r²SCAN predicts that Zr6CO2 (P-31m) has a compression modulus of 166 GPa.
r²SCAN gives PtSc₃Si₃ (Pnma, No. 62) a compression modulus of 128 GPa.
r²SCAN gives CuLaNiY (Amm2, No. 38) a compression modulus of 60 GPa.
r²SCAN gives HfNZr₃ (Pm-3m, No. 221) a compression modulus of 142 GPa.
r²SCAN gives C₇ScY₁₂ (R-3, No. 148) a compression modulus of 74 GPa.
r²SCAN gives FeMoSn (F-43m, No. 216) a compression modulus of 188 GPa.
r²SCAN predicts that In₂Ni₃Ti₂ (R-3m, No. 166) has a compression modulus of 124 GPa.
r²SCAN gives Ba3Sr2In2 (R-3m) a compression modulus of 19 GPa.
r²SCAN gives ordered NbW₀.₅Mo₀.₅ (P4/mmm, No. 123) a compression modulus of 236 GPa.
r²SCAN gives C40 Si₂V (P6₄22, No. 181) a compression modulus of 188 GPa. In the lab, it shows a bulk modulus of 167.2 GPa (single crystal, Hill average of measured single-crystal elastic constants).
r²SCAN gives GeLaRh₆Si₃ (P-6m2, No. 187) a compression modulus of 204 GPa.
r²SCAN+U gives BiCoIrO₆ (P4₂nm, No. 102) a compression modulus of 167 GPa.
r²SCAN gives BaK₄O₁₈V₆ (R3c, No. 161) a compression modulus of 28 GPa.
r²SCAN predicts that GaNi₂Sc₂ (Immm, No. 71) has a compression modulus of 120 GPa.
r²SCAN predicts that Ba₃MgSn₂ (Ibam, No. 72) has a compression modulus of 22 GPa.
r²SCAN predicts that Ba₆H₂₆Mg₇ (Immm, No. 71) has a compression modulus of 40 GPa.
r²SCAN gives O₂RbTm (R-3m, No. 166) a compression modulus of 95 GPa.
r²SCAN+rVV10 gives C₂H₁₂GaN₂O₁₁P₃ (Cc, No. 9) a compression modulus of 47 GPa.
r²SCAN gives In₃PdSr₂ (P6₃/mmc, No. 194) a compression modulus of 51 GPa.
r²SCAN predicts that As₄Ni₄Zr₃ (Pm, No. 6) has a compression modulus of 144 GPa.
r²SCAN gives ordered Ba₂.₅Sr₀.₅Zn₂ (P4/mmm, No. 123) a compression modulus of 18 GPa.
r²SCAN+U+rVV10 predicts that C2H8N2O7V2Zn2 (P21) has a compression modulus of 47 GPa.
r²SCAN gives CaO₃Zr (Cmcm, No. 63) a compression modulus of 147 GPa. Measurements on CaO3Zr (GdFeO3-type perovskite, Pnma) find a bulk modulus of 154 GPa (isothermal, from high-pressure compression).
r²SCAN+U predicts that B₂MnO₆Sr₂ (C2/m, No. 12) has a compression modulus of 107 GPa.